First-principles data

- HgZnS2 (No. 186): HSE06 calculated bandgap energy 1.20 eV
- Y2Pt10Zn3Ga (Amm2): SCAN+rVV10 calculated bandgap energy 0.00 eV
- TaS2 (R-3m), -3% uniaxial strain along [11-20], other dimensions held: HSE06+D3(BJ) calculated bandgap energy 0.00 eV
- zeta-MnZn13: HSEsol calculated bandgap energy 0.00 eV
- Cs3SbBr6 (Fm-3m): PBEsol calculated bandgap energy 2.76 eV
- Ta3W2 (C2/m): BEEF-vdW calculated bandgap energy 0.00 eV
- MnHgF2 (No. 12), +3% biaxial strain in the (001) plane: GW (G₀W₀@r2SCAN) calculated bandgap energy 1.83 eV
- Rb2FeSe2 (No. 72): HSE06 (remark: doubtful: the run may have ended in a false, metastable or unconverged electronic or spin state) calculated bandgap energy 0.83 eV
- MgSn5Te6 (No. 12): PBEsol (remark: doubtful: the gap is so narrow that the bands may be crossed or inverted) calculated bandgap energy 0.11 eV
- potassium lutetium sulfide (No. 194): HSE06 calculated bandgap energy 3.39 eV [experiment: KLuS2 (R-3m): optical gap 4.03 eV (at room temperature, by photoluminescence excitation, on Eu-doped single-crystalline platelets)]
- SrAuO2 (C2/m), -0.5% uniaxial strain along [010]: HSE06 (remark: doubtful: the k-points may have missed a band edge, or a crossing of bands) calculated bandgap energy 3.06 eV
- Nb2PtNi3 (No. 25): PBEsol calculated bandgap energy 0.00 eV
- In2Al2BP5 (Cm), -1.2% biaxial strain in the (010) plane: r2SCAN+D4 calculated bandgap energy 0.87 eV
- Co4CuAl5 (No. 166): WC calculated bandgap energy 0.00 eV
- Ge3Cl2Br4 (P-3m1), +3.6% biaxial strain in the (0001) plane, other dimensions held: B3PW91 calculated bandgap energy 3.40 eV
- NaAg2AlCl6 (R3), +2.4% biaxial strain in the (10-10) plane, other dimensions held: TASK calculated bandgap energy 4.62 eV
- Pb3ZnS4 (No. 25): HSE06 calculated bandgap energy 1.09 eV
- LaTaN2O (No. 69): SCAN calculated bandgap energy 0.94 eV [experiment: LaTaN2O (perovskite): optical gap 2.0 eV (powder, from absorption onset wavelength, diffuse reflectance)]
- PtZnC4N4 (No. 132), at 3 GPa: r2SCAN0 calculated bandgap energy 6.09 eV
- W3S2 (I4/mmm), on the lattice of Nb3S2: HSE06 calculated bandgap energy 0.00 eV
- B2 indium monotelluride, at 1.5 GPa: HSE06 calculated bandgap energy 0.00 eV [experiment: InTe (I4/mcm) at ambient pressure: band gap 0.22 eV (polycrystal, optical absorption)]
- C48H26N20 (No. 2), at 4.5 GPa: HISS (remark: doubtful: the gap is so narrow that the bands may be crossed or inverted) calculated bandgap energy 0.13 eV
- C6F4Br2 (No. 14): HSE06+D3(BJ) calculated bandgap energy 4.40 eV
- PtPd2NiGe4 (No. 6), +4.5% uniaxial strain along [001], other dimensions held: HSE06 calculated bandgap energy 0.00 eV
- TiNbGa2As2 (P4mm), on the lattice of TiNbSi2As2: HSE06 calculated bandgap energy 0.00 eV
- NiPt3O8 (No. 164), +2.25% biaxial strain in the (0001) plane, other dimensions held: HSE06 calculated bandgap energy 1.93 eV
- tetragonal CaTiO3 (I4/mcm), +1.5% shear strain between [100] and [001]: r2SCAN0 calculated bandgap energy 4.88 eV [experiment: unstrained CaTiO3 (Pnma): band gap 3.5 eV (powder)]
- dicalcium stannide (No. 62): r²SCAN calculated bandgap energy 0.31 eV [experiment: band gap 0.9 eV (298 K)]
- CoAgCu2Al6 (No. 156): r2SCAN+rVV10 calculated bandgap energy 0.00 eV
- Ir4Zn3Sn (I4/mmm): r2SCAN+rVV10 calculated bandgap energy 0.00 eV
- Cd5HgS3Te3 (No. 8), -1.6% biaxial strain in the (001) plane: HLE17 calculated bandgap energy 0.96 eV
- triiron silicide (No. 225), no spin: HSE06 (remark: doubtful) calculated bandgap energy 1.57 eV [experiment: Fe3Si (Fm-3m): band gap 0 eV (metallic, no gap)]